With rev-vdW-DF2, we obtain for HfPtS4 (P2/m) a mean electron mass of 0.42 m_e. With LDA, we obtain for rock-salt NbC (Fm-3m) (-2.4% biaxial strain in the (001) plane) a volume of 10 Å³/atom. Experiment gives unstrained NbC (Fm-3m) a volume of 11.16 Å³/atom (diffraction). With LDA, we obtain for Hg2MgSTe2 (Imm2, no. 44) (+2% uniaxial strain along [100]) (remark: doubtful: the pseudopotential, basis or grid may have caused an error; without LO-TO splitting) a top optical phonon of 360 cm-1. With GGA-PBE, we obtain for tantalum(IV) carbide (F-43m, no. 216) a bulk modulus of 224 GPa. In the lab, TaC (Fm-3m) shows a bulk modulus of 330 GPa (298 K, isothermal). Calculations on cubic indium monophosphide (F-43m, no. 216) with GGA-PBE yield a shear modulus (Hill average) of 31.33 GPa, a Young's modulus (Hill average) of 79.97 GPa, an elastic constant C11 of 86.95 GPa, an elastic constant C12 of 45.87 GPa and an elastic constant C44 of 41.58 GPa. Experiment gives it a shear modulus of 34.3 GPa (isotropic average of measured elastic constants), a Young's modulus of 93.8 GPa (zincblende, isotropic polycrystal average), a C11 of 101.1 GPa (298 K), a C12 of 56.1 GPa and a C44 of 46 GPa. With PET-OMat-S (machine-learned potential), we obtain for Ca2SnVO6 (P4/mmm, no. 123) a volume of 13 Å³/atom. With HSE06@PBE, we obtain for SrGaGeH (P3m1) a computed band gap of 0.8 eV. With GGA-PBEsol, we obtain for Ti2TaHfSi4 (Pmmm, no. 47) a longest distance from Hf to its first shell of neighbours of 2.931 Å. With GGA-PBE, we obtain for HfVRuN3 (P3m1, no. 156) (at 4.5 GPa) (remark: doubtful: the cell's symmetry or starting geometry may have kept it from a lower structure) a lattice constant a of 3.139 Å, a lattice constant c of 7.033 Å, a density of 10.31 g/cm³, a mean distance to the nearest neighbour of 2.102 Å and a mean distance from the Ru site to its 6 nearest neighbours of 2.145 Å. Calculations on Hf4C3N (R-3m, no. 166) (+2.4% biaxial strain in the (11-20) plane, other dimensions held) with GGA-PBE yield a density of states within about 0.2 eV of the Fermi level of 0.150 states/eV per atom. Calculations on manganese bismuthide (P6_3/mmc, no. 194) (spins alternating (0001) planes) with RPBE yield a net moment of 0.0 μB/atom. Experiment gives MnBi (NiAs type, low-temperature phase, P63/mmc) a saturation moment per atom of 1.92 μB. Calculations on δ-molybdenum mononitride (P6_3mc, no. 186) with LDA yield a lattice constant a of 5.660 Å, a lattice constant c of 5.597 Å, a density of 9.406 g/cm³ and a mean distance to the nearest neighbour of 2.124 Å. In experiments on MoN (P63mc), a = 5.725, c = 5.608 Å (hexagonal, N superlattice). In experiments on MoN (hexagonal), the density is 9.2 g/cm³ (298 K). Calculations on copper antimony ditelluride (R-3m, no. 166) with GGA-PBE yield a density of states within about 0.2 eV of the Fermi level of 0.337 states/eV per atom and a mean Fermi velocity of 7.927 10⁵ m/s. With GFN1-xTB (tight binding), we obtain for B2PN (P-4m2, no. 115) (-1.6% biaxial strain in the (001) plane) a lowest optical phonon at the zone centre (negative if imaginary) of 388.5 cm⁻¹. Calculations on Pt3Ag (Pm-3m) (on the lattice of Pt3Zn) with PBE+rVV10L yield a mean Fermi velocity of 4.418 10⁵ m/s. Calculations on ordered Mg0.75Zn0.25O (P4/mmm, no. 123) with r²SCAN yield a static permittivity of 12.